When rhombohedral carbon (space group R-3m, No. 166) (at 3 GPa) is calculated with rev-vdW-DF2 (remark: doubtful: the cell's symmetry or starting geometry may have kept it from a lower structure), the C44 is -311.2 GPa.
We ran GW (G₀W₀@PBE) on indium phosphide (uniaxial strain ∥ [111]: -1%) and found that its calculated E$_{g}$ (direct) is 1.172 eV. Measurements on unstrained InP (F-43m) find a band gap of 1.34 eV (298 K).
When trigonal Pd$_{2}$In$_{3}$ (space group P-3m1, No. 164) is calculated with DFT-PBE, the density of electronic states g(E) within roughly 0.2 eV on either side of the Fermi level is 0.285 states/eV per atom.
When Si2GeSn (space group Fmm2) (-1.5% uniaxial strain along [010], other dimensions held) is calculated with DFT (r2SCAN), the average nearest-neighbour interatomic distance is 2.437 angstrom, the minimum first-shell distance around Si is 2.377 angstrom and the d$_{max}$ from Si to its first coordination shell is 2.613 angstrom.
We ran PBE+D3(BJ) on cubic beryllium carbide (space group Fm-3m, No. 225) and found that its atomic volume is 6.6 Å³ per atom. Measurements on it find a volume of 6.77 Å³/atom (diffraction).
We ran RPBE on AuAl2 (space group Fm-3m) (on the lattice of AuIn2) and found that its density of electronic states g(E) within roughly 0.2 eV on either side of the Fermi level is 0.372 states/eV per atom and its mean Fermi velocity ⟨v$_{F}$⟩ is 10.02 10⁵ m/s.
We ran DFT-PBEsol on orthorhombic nickel monoboride (space group Cmcm, No. 63) and found that its electron-phonon interaction constant lambda is 0.224 and its 300 K electron mean free path is 11.65 nm.
We ran DFT-PBE on rock-salt CsF (space group Fm-3m) and found that its m$_{e}$* is 0.43 m_e.
When wurtzite silicon carbide (at 6 GPa) is calculated with GFN1-xTB (tight binding), the atomic volume is 11.0 Å³ per atom. Measurements on SiC (P63mc) at ambient pressure find a volume of 10.34 Å³/atom (diffraction).
When tetragonal CaRh$_{2}$P$_{2}$ (space group I4/mmm, No. 139) is calculated with PET-OMAD-S (machine-learned potential) (remark: without LO-TO splitting), the maximum zone-center phonon frequency (no LO-TO splitting) is 439 cm^-1.
We ran optB88-vdW on tetragonal AgAl (space group I4$_{1}$/amd, No. 141) and found that its atomic volume is 17.0 Å³ per atom. Experimentally, AgAl (R-3m) has a volume of 17.18 Å³/atom (diffraction).
We ran DFT-PBEsol on tetragonal HfNbCSi (space group P4/mmm, No. 123) and found that its E$_{form}$ is -0.14 eV per atom.
When cubic cuprous oxide (space group Pn-3m, No. 224) (ε = +1.5% along [001], all other strain components zero) is calculated with PBE+D3(BJ), the E(ε) − E(0) is 1.105 meV/atom and the σ (uniaxial, tension positive) is 1.796 GPa.
We ran DFT (LDA) on rock-salt CaO (space group Fm-3m) and found that its bulk elastic modulus is 130 GPa. In experiments on it, the bulk modulus is 113 GPa (lime, 298 K).
When LaAuSn (space group P63mc) is calculated with DFT-PBEsol, the E$_{form}$ is -0.90 eV per atom.
When NaLi2Sb (space group Fm-3m) (at 7.5 GPa) is calculated with GW (G₀W₀@PBE), the calculated E$_{g}$ (direct) is 3.350 eV.